Calculated properties

HSE06@PBE predicts that a nanosheet of In<sub>3</sub>AlGa<sub>2</sub>Se<sub>6</sub> has a calculated band gap of 2.58 eV. DFT (PBE) gives Zr<sub>6</sub>TiGeO<sub>16</sub> (C2) a hole conductivity effective mass (directional harmonic mean) of 1.901 m0. DFT (PBEsol) predicts that AgLiS (Cmcm) (remark: without LO-TO splitting) has a highest Γ-point phonon frequency of 409 cm^-1. DFT (PBE) predicts that HfVNbN<sub>3</sub> (Imm2) has a formation energy of -1.35 eV per atom. PBEsol0 gives InAl<sub>3</sub>P<sub>4</sub> (P3m1) (biaxial ε<sub>∥</sub> = +2%, (11-20) plane) a calculated minimum vertical band gap of 2.925 eV. DFT (PBEsol) gives BaCaTi2O6 (P4/mmm) a unit-cell parameter a of 5.540 Å, a unit cell dimension c of 3.902 Å, a D<sub>calc</sub> of 5.118 g/cc, a mean distance to the closest neighbouring atom of 2.114 Å, a shortest Ti–neighbor distance in the first coordination shell of 1.951 Å and a maximum first-shell bond length around titanium of 1.959 Å. PET-MAD-S 1.6 (machine-learned potential) predicts that Nb<sub>2</sub>O<sub>5</sub> (Pmm2) has an average volume per atom of 12.4 Å^3/atom. Experimentally, Nb2O5 (C2/c) has a volume of 11.91 Å³/atom (diffraction). r2SCAN meta-GGA predicts that BiBa<sub>2</sub>NbO<sub>6</sub> (P4/mmm) has a formation energy of -2.55 eV per atom. PET-OMat-S (machine-learned potential) predicts that NbTiGe<sub>2</sub> (Pmmm) has a formation energy of -0.34 eV per atom. DFT (PBEsol) predicts that Li<sub>2</sub>SrCdSb<sub>2</sub> (Pmc2<sub>1</sub>) (remark: without LO-TO splitting) has a highest Γ-point phonon frequency of 340 cm^-1. DFT (PBE) gives NbMo<sub>7</sub>N<sub>8</sub> (P3m1) a unit-cell parameter a of 5.763 Å, a unit cell dimension c of 5.686 Å, a D<sub>calc</sub> of 8.902 g/cc, a mean distance to the closest neighbouring atom of 2.164 Å, a shortest Mo–neighbor distance in the first coordination shell of 2.155 Å and a maximum first-shell bond length around molybdenum of 2.220 Å. DFT (PBEsol) gives PtSn<sub>2</sub> (I4/mmm) (in the unit cell of PtBi<sub>2</sub>) a near-Fermi-level density of states (DOS, window half-width ≈ 0.2 eV) of 0.550 states/eV per atom and an avg. Fermi velocity v<sub>F</sub> of 7.653 10⁵ m/s. DFT-LDA gives WMoSe<sub>4</sub> (P-6m2) (biaxial ε<sub>∥</sub> = +1.5%, (0001) plane) an average volume per atom of 19.9 Å^3/atom. SCAN gives InGaTe<sub>2</sub> (P4/mmm) a near-Fermi-level density of states (DOS, window half-width ≈ 0.2 eV) of 0.411 states/eV per atom. HSE06+D3(BJ) predicts that CuInS<sub>2</sub> (P3m1) has a calculated band gap of 0.00 eV. In the lab, CuInS2 (phase not stated) shows a band gap of 1.45 eV (photocathode material). rVV10 predicts that Ge<sub>2</sub>InSbTe<sub>5</sub> (P3m1) (uniaxial strain ε = -1.5% along [1-100]) has an average Poisson strain of 0.552 %. rSCAN predicts that a nanosheet of C (uniaxially strained in-plane by +0.5%, normal to a shortest lattice vector) has a lowest optical phonon frequency at Γ (imaginary shown as negative) of 897.9 cm^-1. DFT (PBE) gives a nanosheet of GaTe a CBM depth below vacuum of 3.79 eV. SevenNet-l3i5 (machine-learned potential) predicts that MgLa2GeO6 (P4/mmm) has a C<sub>44</sub> of 78.62 GPa, a ν<sub>H</sub> of 0.264, an isotropic aggregate V<sub>P</sub> of 6.587 km s⁻¹, a transverse sound velocity v<sub>t</sub> of the polycrystalline aggregate of 3.729 km s⁻¹ and a Debye temperature from elastic wave velocities of 540.0 K. PW91 gives RuIr (P4/mmm) an average volume per atom of 14.1 Å^3/atom. DFT (PBE) predicts that NbMoRuCo (Pmmm) (biaxial ε<sub>∥</sub> = +1.2%, (001) plane) has a unit-cell parameter a of 3.762 Å, a b-axis lattice constant of 3.969 Å, a unit cell dimension c of 3.890 Å, a D<sub>calc</sub> of 9.976 g/cc, a mean distance to the closest neighbouring atom of 2.706 Å and a shortest Co–neighbor distance in the first coordination shell of 2.706 Å. WC gives Zn<sub>3</sub>Pt<sub>3</sub>Si<sub>2</sub> (Pmmm) (under 4 GPa) a near-Fermi-level density of states (DOS, window half-width ≈ 0.2 eV) of 0.287 states/eV per atom. DFT (PBE) predicts that Sc<sub>2</sub>MgO<sub>4</sub> (R3m) (under 5 GPa) has a calculated band gap of 2.93 eV. DFT (PBEsol) predicts that PbRu2TiO6 (R3) has a D<sub>calc</sub> of 8.002 g/cc, a mean distance to the closest neighbouring atom of 2.017 Å, a unit-cell parameter a of 5.323 Å, a unit cell dimension c of 14.04 Å and a ⟨d⟩ from the Ru site to its 6 NNs of 2.044 Å.